compound & symmetry & system & theory & volume [Å³ per atom] & observed \\
\hline
NaCl-type InP & - & - & r²SCAN & 20.7 & InP (F-43m): volume 25.27 Å³/atom (diffraction) \\
Fr$_2$AsOF$_5$ & I4mm & 1.5 GPa & r²SCAN+D3(BJ) & 20.0 & - \\
ZnS$_2$C$_2$Se$_6$F$_6$ & R$\bar{3}$ & 6 GPa & rev-vdW-DF2 & 16.2 & - \\
InGaMgS$_4$ & R3m & - & SCAN+rVV10 & 21.3 & - \\
MoIr$_3$Al$_2$ & P4/mmm & - & r²SCAN & 13.9 & - \\
CrLaO4 & I41/a, tetragonal & ferromagnetic (001) planes stacked antiferromagnetically & r²SCAN & 13.4 & - \\
NbMo$_3$CN$_3$ & P3m1 & - & r²SCAN & 10.4 & - \\
vacancy-ordered double perovskite Cs2PtCl6 & Fm-3m, cubic & under uniaxial strain of +1.6% in the [110] direction & vdW-DF3-opt1 & 28.3 & unstrained Cs2PtCl6 (Fm-3m): volume 29.35 Å³/atom (diffraction) \\
BaSb & P6$_3$/mmc & - & optPBE-vdW & 43.4 & - \\
Ti$_4$ZnRh & P4/nmm & uniaxially strained by +0.75% along [110] & r²SCAN & 15.7 & - \\
Ni$_5$CuGa$_4$ & P4/mmm & under biaxial strain of -2.4% in the (001) plane & PET-OMAD-S (machine-learned potential) & 11.6 & - \\
KHgF$_3$ & Pm$\bar{3}$m & - & vdW-DF3-opt2 & 18.7 & KHgF3 (Cmmm): volume 17.15 Å³/atom (diffraction) \\
La$_5$As$_4$Sb & Immm & - & GGA-PBEsol & 29.5 & - \\
NbVF6 & I4/mmm & +1% biaxial strain in the (110) plane & GGA-PBEsol & 16.1 & - \\
LiFeO$_3$ & R$\bar{3}$ & - & GGA-PBEsol & 9.2 & - \\
MgCd$_2$Hg$_2$Te$_5$ & Imm2 & under biaxial strain of +3% in the (001) plane & r²SCAN & 35.6 & - \\
TiPt$_8$ & I4/mmm & uniaxially strained by -1% along [001] & GGA-PBEsol & 14.9 & unstrained TiPt8 (I4/mmm): volume 14.96 Å³/atom (diffraction) \\
Sc$_3$Ni$_2$Cu & P$\bar{3}$m1 & - & PET-OMAD-S (machine-learned potential) & 15.6 & - \\
CaSc2FeO6 & R-3 & - & PET-OMat-S (machine-learned potential) & 12.7 & - \\
MgRhF$_6$ & R$\bar{3}$ & - & SevenNet-0 (machine-learned potential) & 13.4 & - \\
YCo$_2$Si$_2$ & I4/mmm & 10 GPa & PET-MAD-S 1.6 (machine-learned potential) & 13.5 & - \\
Au$_3$Cu & Pm$\bar{3}$m & under biaxial strain of -1% in the (110) plane & r²SCAN & 16.1 & unstrained Au3Cu (Pm-3m): volume 17.07 Å³/atom (diffraction) \\
W$_3$MoGe$_2$Si$_6$ & Pm & - & MACE-MPA-0 (machine-learned potential) & 13.9 & - \\
brownmillerite Ba$_2$In$_2$O$_5$ & - & under biaxial strain of +1% in the (001) plane & GGA-PBEsol & 17.1 & unstrained Ba2In2O5 (Ima2): volume 16.97 Å³/atom (diffraction) \\